First-principles data

TiTa2Nb2N5 in R3m, at 4 gigapascals; PBE; unit-cell parameter a 3.084 Å; c 38.01 Å; density ρ 10.59 g/cc; mean nearest-neighbor separation 2.170 Å; shortest N–X distance (X in the first shell) 2.118 Å; first-shell N bond distance (max.) 2.218 Å
cubic lead hafnate, at 5 gigapascals; revTPSS; theoretical smallest direct gap 2.428 eV [measured: PbHfO3 (perovskite, Pbam) at ambient pressure: band gap 3.4 eV (optical measurement)]
ZrNb5CN5 in P3m1, at 8 gigapascals; PBEsol; mean atomic volume 10.5 Å³/atom
In2ZnSnO4 in P-3m1; PBE; mean atomic volume 16.8 Å³/atom
BFO in R3m, at 12 gigapascals; PBEsol; unit-cell parameter a 5.289 Å; c 6.592 Å; density ρ 9.760 g/cc; mean nearest-neighbor separation 1.956 Å; shortest Bi–X distance (X in the first shell) 2.315 Å; first-shell Bi bond distance (max.) 2.315 Å [measured: BiFeO3 (R3c) at ambient pressure: density 8.37 g/cm³]
scandium tantalate in Cmmm, in the VTaO4 lattice; PBEsol; theoretical energy gap 2.53 eV
Ti2CuAl in Pmmm; PBEsol; density ρ 5.265 g/cc; mean nearest-neighbor separation 2.604 Å; unit-cell parameter a 2.879 Å; unit cell dimension b 3.871 Å; c 5.271 Å; ⟨d⟩ from the Ti site to its 12 NNs 2.752 Å
ordered Sn0.2Ge0.8Se in R3m; revPBE; conduction-band effective mass 0.27 m_0
ordered Cd0.5Hg0.5S in Pmm2, -2% isotropic strain within the (100) plane; Stillinger-Weber (force field); mean atomic volume 24.4 Å³/atom
HfTa2NbN4 in P-6m2, ordering with P-6m2 symmetry, 40% of pairs unlike; PBEsol; mean atomic volume 10.6 Å³/atom
SnGeTiSiO8 in Imm2; r2SCAN; formation enthalpy -2.39 eV/atom
MoVB2 in I4_1md; PBE; density of states within about 0.2 eV of the Fermi energy 0.440 states/eV per atom
ReRu3 in P6_3/mmc, +0.75% isotropic strain within the (10-10) plane; PET-OMAD-S (machine-learned potential); mean atomic volume 13.7 Å³/atom
Al2NP in P3m1, at 20 gigapascals; r2SCAN (remark: without LO-TO splitting); maximum zone-center phonon frequency (no LO-TO splitting) 836 cm⁻¹
Fe7Mn in Cmmm; PBE; net magnetization 2.01 μB per atom
hexagonal dinickel silicide; PBE; density ρ 7.308 g/cc; mean nearest-neighbor separation 2.337 Å; unit-cell parameter a 3.913 Å; c 4.986 Å; d_avg (Ni site to first-shell neighbours) 2.513 Å [measured: density 7.91 g/cm³ (θ, hexagonal, high-temperature), a = 3.797, c = 4.898 Å (NiAs type)]
Cu2MnSnS4 in I-42m, on the lattice of Cu2MnSnSe4; PBEsol; net magnetization 0.62 μB per atom [measured: unstrained Cu2MnSnS4 (I-42m): saturation moment per atom 0.5875 μB (in a saturating field, 1.4 K, vibrating-sample magnetometry)]
In3ScO6 in R3, in the In3GaO6 lattice; revPBE (remark: doubtful); hole effective mass m_h* harmonically averaged over directions 2.018 m_0
TlBiCr2O6 in Pmm2, in the TlBiMo2O6 lattice; HSE06; theoretical energy gap 0.00 eV
Al4P3N in P-43m; PBE (remark: without LO-TO splitting); maximum zone-center phonon frequency (no LO-TO splitting) 499 cm⁻¹
InGa2N3 in P3m1, +2% isotropic strain within the (0001) plane; GLLB-SC; hole effective mass m_h* harmonically averaged over directions 0.538 m_0
Ti2AlO4 in Fd-3m, at 9 gigapascals; GFN1-xTB (tight binding); density of states within about 0.4 eV of the Fermi energy 1.132 states/eV per atom
WSnTe4 in P3m1; rVV10; mean atomic volume 30.3 Å³/atom
TiMo2 in Fmmm, +2% axial strain in the [010] direction; PBE; density of states within about 0.2 eV of the Fermi energy 1.069 states/eV per atom; avg. Fermi velocity v_F 4.462 10⁵ m/s; energy relative to the unstrained structure 3.830 meV/atom; stress along the uniaxial loading direction (positive for tension) 4.189 GPa